Calculated properties

merenskyite (palladium ditelluride), +3.6% biaxial strain in the (0001) plane | CHGNet 0.3.0 (machine-learned potential) | average volume per atom 26.1 Å^3/atom [lab value: unstrained PdTe2 (P-3m1): volume 23.90 Å³/atom (113 K, diffraction)]
AlMn$_{2}$Nb (space group No. 225), -0.5% biaxial strain in the (001) plane | DFT (PBEsol) | net magnetic moment μ 0.50 μ_B/atom
lanthanum yttriate (space group No. 164), +3.6% biaxial strain in the (0001) plane | RPBE | average volume per atom 16.0 Å^3/atom
WNbS$_{4}$ (space group No. 8) | r2SCAN+D3(BJ) | a-axis lattice constant 12.21 Å | length of lattice vector b 3.255 Å | c-axis lattice parameter 5.650 Å | D$_{calc}$ 6.062 g/cm3 | average distance from each atom to its closest neighbor 2.416 Å | β angle of the conventional unit cell 98.96 deg
GeSi3O8 (space group Pmmm), +2.25% shear strain between [001] and [100] | DFT (PBE) | wavenumber of the lowest-lying optical phonon at the Brillouin zone centre (negative if imaginary) 189.7 cm⁻¹
Al$_{4}$Sr (space group No. 139), -1.5% uniaxial strain along [001] | r2SCAN meta-GGA | DOS within ~0.2 eV of E$_{F}$ 0.234 states/eV per atom
Al$_{3}$Ir (space group No. 194) | DFT (PBE) | formation enthalpy -0.67 eV atom⁻¹
NbHfN$_{2}$ (space group No. 123) | r2SCAN meta-GGA | bulk modulus 303 GPa
W$_{2}$Se$_{3}$S, two-dimensional crystal | DFT (PBE) (remark: doubtful) | E$_{vac}$ − E$_{VBM}$ 5.37 eV
Hf$_{4}$CN$_{3}$ (space group No. 139) | DFT (PBEsol) | DOS within ~0.4 eV of E$_{F}$ 0.246 states/eV per atom | ΔE relative to the C2/m ordered structure (46% unlike pairs) -1.211 meV atom⁻¹
YTaO4 (space group P-4m2) | MS2 (remark: doubtful) | CBM effective mass 0.70 m₀
RuPdPt2Ge4 (space group Pm) | SCAN | average volume per atom 15.6 Å^3/atom